Calculated properties

Task: estimate the PET-OMAD-S (machine-learned potential) result for NiAs2 [Pa-3] (on the lattice of PtAs2).
Answer: Voigt–Reuss–Hill shear modulus 38.27 GPa, aggregate Young's modulus Y (VRH) 96.19 GPa, C11 132.0 GPa, C12 32.79 GPa, C44 32.15 GPa and polycrystalline Poisson's ratio ν (Hill average) 0.257

Q: What does DFT-r2SCAN give for NbCrC [P4/nmm]?
A: The formation energy from the elements is -0.4 eV/atom.

Task: estimate the WC result for LaBiFe2O6 [P4/mmm].
Answer: magnetic moment 0.6 Bohr magnetons per atom

Q: What does RPBE give for NbWTi2O8 [P2/m] (+2% biaxial strain in the (010) plane)?
A: The density of states within about 0.4 eV of the Fermi energy is 0.468 states/eV per atom.

Experimentally, unstrained CaF2 (Fm-3m) has a band gap of 11.92 eV.
Task: estimate the DFT-r2SCAN result for CaF2 [Fm-3m] (-1% biaxial strain in the (111) plane).
Answer: computed E_gap 8.1 eV

Task: estimate the DFT (LDA) result for TiTaAl2 [C2/m].
Answer: atomic volume 16 A^3/atom

Task: estimate the DFT-PBE result for AgTlTe [Pnma] (+1.6% biaxial strain in the (001) plane, other dimensions held).
Answer: computed direct gap Eg,dir 0.681 eV

Q: What does DFT (LDA) give for NaSbF4 [R-3m]?
A: The Voigt–Reuss–Hill shear modulus is 28.06 GPa, the aggregate Young's modulus Y (VRH) is 73.31 GPa, the C11 is 126.7 GPa, the C12 is 61.36 GPa and the C13 is 38.02 GPa.

Q: What does PET-OMAD-S+D3(BJ) (machine-learned potential) give for CaSeO4 [I41/a] (remark: without LO-TO splitting)?
A: The highest phonon wavenumber at q = 0 (without LO–TO splitting) is 848 cm-1.

Task: estimate the rev-vdW-DF2 result for ScBN2 [P3m1] (remark: doubtful: it includes the strain energy of another functional's geometry).
Answer: formation energy from the elements -0.8 eV/atom

Measurements on unstrained Zn (P63/mmc) find a volume of 15.21 Å³/atom (diffraction).
Q: What does DFT-PBEsol give for hcp Zn [P63/mmc] (+2.25% biaxial strain in the (11-20) plane)?
A: The atomic volume is 15 A^3/atom.

When unstrained BPO4 (P3121) is measured, the volume is 9.48 Å³/atom (diffraction).
Task: estimate the MACE-MPA-0 (machine-learned potential) result for quartz-type BPO4 [P3121] (+1% biaxial strain in the (0001) plane).
Answer: atomic volume 10 A^3/atom

In experiments on HfS0.4Se1.6 (alloy, CdI2-type layered hexagonal, P-3m1), the band gap is 1.35 eV (300 K, optical absorption).
Q: What does HSE06@PBE give for Hf5S2Se8 [P-3m1] (P-3m1 order with 10% unlike pairs)?
A: The computed E_gap is 1.0 eV.

Task: estimate the DFT-PBEsol result for Sr2LuIn [Fm-3m].
Answer: minimum optical phonon frequency ω_min at the Γ point (imaginary modes negative) 64.25 cm-1

Task: estimate the DFT-r2SCAN result for VSnS4 [Cmmm].
Answer: computed E_gap 0.0 eV

Q: What does DFT-r2SCAN give for a sheet of WMoSe3Te (+1.5% uniaxial strain in its plane, at right angles to a shortest lattice vector, other dimensions held) (remark: doubtful)?
A: The E_vac − E_CBM is 4.2 eV.

Task: estimate the PBE+D3 result for a 2D form of BiSbTe3 (remark: doubtful).
Answer: VBM depth below vacuum 4.3 eV

Task: estimate the optB88-vdW result for Ga3Al3P2As4 [P3m1].
Answer: direction-averaged hole mass mh (harmonic mean) 0.199 m₀

Q: What does PET-MAD-S 1.6 (machine-learned potential) give for SrHfBi2Sb4 [P4/mmm] (+1% biaxial strain in the (001) plane)?
A: The strain energy is 1.493 meV atom⁻¹ and the half-trace of the in-plane stress tensor (compression negative) is 0.842 GPa.

Q: What does DFT-PBE give for a sheet of AlI3?
A: The E_vac − E_CBM is 3.8 eV.

Task: estimate the DFT-PBE result for hexagonal Laves phase NbFe2.
Answer: atomic volume 13 A^3/atom

In experiments on PbHfO3 (Pbam), the volume is 13.97 Å³/atom (diffraction).
Task: estimate the MACE-MPA-0 (machine-learned potential) result for PbHfO3 [I4/m].
Answer: atomic volume 18 A^3/atom

Q: What does PBE0 give for GeSi3 [Cm] (-2% uniaxial strain along [001])?
A: The computed direct gap Eg,dir is 1.649 eV.

Task: estimate the DFT (LDA) result for Sn2AlTaO6 [P4/mmm].
Answer: atomic volume 12 A^3/atom

In experiments on HfSe2 (P-3m1), the smallest direct gap is 2.02 eV (1T, reflectivity).
Task: estimate the PBE0 result for CdI2-type HfSe2.
Answer: computed direct gap Eg,dir 2.900 eV

Q: What does DFT-PBE give for Hf3TiW8 [R3m] (+1.6% uniaxial strain along [0001])?
A: The density of states within about 0.4 eV of the Fermi energy is 0.478 states/eV per atom, the strain energy is 3.746 meV atom⁻¹ and the uniaxial stress (tension positive) is 4.299 GPa.

Task: estimate the GFN1-xTB (tight binding) result for GeC [P3m1] (-1.5% biaxial strain in the (0001) plane).
Answer: atomic volume 12 A^3/atom

Q: What does MACE-MPA-0 (machine-learned potential) give for MnVC2 [P-6m2]?
A: The B0 is 285 GPa.

Q: What does PET-OMAD-S (machine-learned potential) give for Sn2SiGeSe8 [P-1] (at 2 GPa)?
A: The atomic volume is 23 A^3/atom.

In experiments on ZnO (P63mc), the electron mass is 0.3 m_e.
Q: What does DFT-PBEsol give for wurtzite ZnO [P63mc]?
A: The electron effective mass is 0.13 m₀.

Q: What does PBEsol+SOC give for hcp Pd [P63/mmc]?
A: The density of states within about 0.2 eV of the Fermi energy is 2.350 states/eV per atom and the avg. Fermi velocity vF is 2.278 10⁵ m/s.

Q: What does DFT-PBEsol give for SrTiO2Se [Pmm2]?
A: The atomic volume is 17 A^3/atom.